Calculated properties

Compound	Symmetry	Case	lab value	Theory	Remark	Result
Zn2GeTe4	I-4	-	-	r2SCAN+rVV10	-	D_calc 5.70 g cm⁻³; formation energy ΔEcp relative to the most competing phases 16 meV/atom; E_coh 2.78 eV/atom
chalcopyrite BeSiAs2	-	(110) slab	-	r2SCAN+rVV10	-	electron affinity Eea calculated with a semilocal XC functional 4.13 eV; ionization energy (IE) calculated with a semilocal XC functional 5.33 eV
CuSn2Sb3	Cc	(11-1) slab	-	DFT (r2SCAN)	-	surface energy per unit area 0.50 J/m^2
Ti7NbO16	Immm	-	-	r2SCANh	-	net spin moment 0.02 μB per atom
SnPO3F	P2_1/c	-	-	hybrid DFT (HSE06)	-	theoretical min. direct gap 4.45 eV
KBaNi4P4	P4/mmm	-	-	DFT (r2SCAN)	-	incompressibility 57 GPa
antifluorite Ca2Ge	-	-	-	DFT (r2SCAN)	-	ionisation energy of a hydrogen-like donor 26.2 meV; donor Bohr radius 17.2 Å; effective static dielectric constant seen by a point charge 15.9
SrCoO3	C2/m	-	SrCoO3 (Pm-3m): volume 11.23 Å³/atom (diffraction)	DFT (r2SCAN)	-	cell volume per atom 11.4 Å^3/atom
TbTi4N6	Cmcm	-	-	DFT-PBEsol	4f moments left out	net spin moment 0.00 μB per atom
Zr8C3N2	C2/m	(110) surface	-	r2SCAN+rVV10	-	surface energy per unit area 2.39 J/m^2
ZnAl2Te4	I-4	-	-	derived from a search for surface states (r2SCAN+rVV10)	may differ on a face or cut of like energy	semilocal Eg(surface)/Eg(bulk) 72 %
YNiO3	Pnma	(121) slab	-	DFT (r2SCAN)	-	non-dissociative H2 adsorption energy with the r2SCAN functional -0.15 eV